First-principles data

hcp hafnium metal
functional: DFT (r2SCAN)
remark: doubtful
mean atomic volume: 22.2 Å³/atom
measured: volume 22.38 Å³/atom (diffraction)

YbNaS$_2$ (R$\bar{3}$m)
functional: DFT-PBEsol
static k value: 13.1